Computed values

With GGA-PBEsol, we obtain for tetragonal Ni3Ta2 (#129) (ε_biax = -1% in the (001) plane) a volume of 13.1 Å³/atom.
With r²SCAN+D4, we obtain for C2H9N4O4P (Cc) a volume of 8.9 Å³/atom. Experimentally, it has a volume of 9.31 Å³/atom (293 K, diffraction).
With GGA-PBEsol, we obtain for InNTi2 MAX phase (ε_biax = +1.6% in the (10-10) plane) a volume of 14.3 Å³/atom.
With DFT-LDA, we obtain for tetragonal SnTe2 (#140) a volume of 30.4 Å³/atom.
Calculations on monoclinic Cr2W5 (#12) with SevenNet-l3i5 (machine-learned potential) yield a volume of 15.0 Å³/atom.
Calculations on tetragonal Co2NbPt (#123) with SevenNet-0 (machine-learned potential) yield a volume of 13.6 Å³/atom.
Calculations on rutile CuF2 (#136) with HSE yield a volume of 11.3 Å³/atom. Experimentally, CuF2 (P21/c) has a volume of 11.45 Å³/atom (diffraction).
With r²SCAN, we obtain for cubic CrRh2Sn (#225) a volume of 15.3 Å³/atom.
Calculations on orthorhombic Pd3Pt3Y2 (#47) (ε_biax = +2% in the (001) plane) with SevenNet-0 (machine-learned potential) yield a volume of 17.9 Å³/atom.
With r²SCAN, we obtain for Cd4Ga6O12S (I-43m) a volume of 16.2 Å³/atom.
With PET-OMat-S (machine-learned potential), we obtain for tetragonal HfZnZr4 (#123) (ε_biax = -1.5% in the (100) plane) a volume of 21.3 Å³/atom.
Calculations on tetragonal CdHgS4Zn2 (#121) with Stillinger-Weber (force field) yield a volume of 22.2 Å³/atom.